DFT (LDA) run on CrCo2Si Heusler alloy finished: volume = 10.5 Å³/atom
GFN1-xTB (tight binding) run on BC8 elemental tin finished: volume = 30.0 Å³/atom [measured: Sn (I41/amd): volume 27.06 Å³/atom (298 K, diffraction)]
DFT-PBEsol run on NiRuGe2 (P2_1) finished: volume = 13.2 Å³/atom
SevenNet-0 (machine-learned potential) run on yttrium monoaluminate (YAlO3) (Imma) finished: volume = 10.4 Å³/atom [measured: YAlO3 (P63/mmc): volume 12.34 Å³/atom (diffraction)]
DFT-PBEsol run on WMoPb2O8 (I-4) finished: volume = 14.8 Å³/atom
DFT (LDA) run on cubic strontium zirconium oxide, at 2.5 GPa finished: volume = 13.6 Å³/atom [measured: SrZrO3 (Pnma) at ambient pressure: volume 13.79 Å³/atom (diffraction)]
PET-OMat-S (machine-learned potential) run on CoNiCu2 (P3m1) finished: volume = 11.3 Å³/atom
DFT-PBEsol run on bcc elemental iron (Im-3m), +0.75% uniaxial strain along [110] finished: volume = 11.0 Å³/atom [measured: unstrained Fe (Im-3m): volume 11.78 Å³/atom (diffraction)]
rigid-ion Morse (force field) run on Li8SiO6 (P63cm) finished: volume = 9.3 Å³/atom [measured: volume 9.03 Å³/atom (diffraction)]
MACE-MPA-0 (machine-learned potential) run on tetragonal perovskite strontium hafnium oxide finished: volume = 13.9 Å³/atom
DFT (r2SCAN) run on double perovskite OsCaBa2O6, at 3 GPa finished: volume = 14.3 Å³/atom [measured: OsCaBa2O6 (Fm-3m) at ambient pressure: volume 14.60 Å³/atom (diffraction)]
PET-OMat-S (machine-learned potential) run on Si6GeC5 (P31m), +2% biaxial strain in the (0001) plane finished: volume = 12.4 Å³/atom
DFT-PBE run on Ga4AsSb3 (Cmmm) finished: volume = 23.0 Å³/atom
DFT-PBEsol run on α-tungsten monocarbide, +1.5% biaxial strain in the (0001) plane finished: volume = 10.6 Å³/atom [measured: unstrained WC (P-6m2): volume 10.38 Å³/atom (300 K, diffraction)]
DFT-PBEsol run on Pd3AgCuIn (P-6m2), at 2.5 GPa finished: volume = 15.2 Å³/atom
optB88-vdW run on InAlAsBi (P3m1) finished: volume = 31.7 Å³/atom